Calculated properties

formula, symmetry, system, functional, result, experimental value
HfWC2, "P4/mmm, #123", keeping the HfTaC2 lattice, PBEsol, elastic stiffness c13 97.49 GPa; elastic stiffness c33 626.4 GPa; elastic stiffness c44 172.1 GPa; polycrystalline Poisson's ratio ν (Hill average) 0.214; vL (polycrystal) 6.137 km/s; transverse sound velocity vt of the polycrystalline aggregate 3.701 km/s, -
hexagonal tungsten mononitride, "P-6m2, #187", -, PBEsol, elastic stiffness c13 283.8 GPa; elastic stiffness c33 752.6 GPa; elastic stiffness c44 127.6 GPa, -
PdPtS2, "R3m, #160", -, optB88-vdW, elastic stiffness c13 39.10 GPa; elastic stiffness c33 71.94 GPa; elastic stiffness c44 23.39 GPa; polycrystalline Poisson's ratio ν (Hill average) 0.323, -
Cd2Zn2S3Se, "P3m1, #156", -, PBE, elastic stiffness c13 37.20 GPa; elastic stiffness c33 105.9 GPa; elastic stiffness c44 18.56 GPa; polycrystalline Poisson's ratio ν (Hill average) 0.331; vL (polycrystal) 4.322 km/s; transverse sound velocity vt of the polycrystalline aggregate 2.171 km/s, -
Mg2Be2TeSe3, "R3m, #160", -, PBEsol, elastic stiffness c13 32.43 GPa; elastic stiffness c33 121.7 GPa; elastic stiffness c44 16.51 GPa; polycrystalline Poisson's ratio ν (Hill average) 0.315; vL (polycrystal) 4.598 km/s; transverse sound velocity vt of the polycrystalline aggregate 2.389 km/s, -
Cd3ZnS3Se, "R3m, #160", -, PBEsol+D3, elastic stiffness c13 60.93 GPa; elastic stiffness c33 115.6 GPa; elastic stiffness c44 15.89 GPa, -
BaMoP2O8, P-3m1, -, PBEsol, elastic stiffness c13 40.72 GPa; elastic stiffness c33 82.26 GPa; elastic stiffness c44 42.62 GPa; maximum local spin moment 1.632 μ_B, "BaMoP2O8 (monoclinic yavapaiite-type, C2/m): ordered moment = 1.42 μB (for Mo, 1.5 K, neutron powder diffraction)"
LiAsO2, R-3m, -, PBE+D3(BJ), elastic stiffness c13 48.10 GPa; elastic stiffness c33 157.1 GPa; elastic stiffness c44 45.07 GPa, -
WSSe, "P3m1, #156", -, LDA, elastic stiffness c13 41.36 GPa; elastic stiffness c33 49.23 GPa; elastic stiffness c44 15.73 GPa, -
Ga4TeSe2S, "P3m1, #156", -, PBE+D3(BJ), elastic stiffness c13 11.16 GPa; elastic stiffness c33 38.70 GPa; elastic stiffness c44 9.41 GPa, -
CaCdZnS3, "P3m1, #156", -, PBE, elastic stiffness c13 34.59 GPa; elastic stiffness c33 91.66 GPa; elastic stiffness c44 0.59 GPa; polycrystalline Poisson's ratio ν (Hill average) 0.439, -
WC-type MoN, P-6m2, -, PBE, elastic stiffness c13 217.5 GPa; elastic stiffness c33 726.2 GPa; elastic stiffness c44 117.0 GPa, -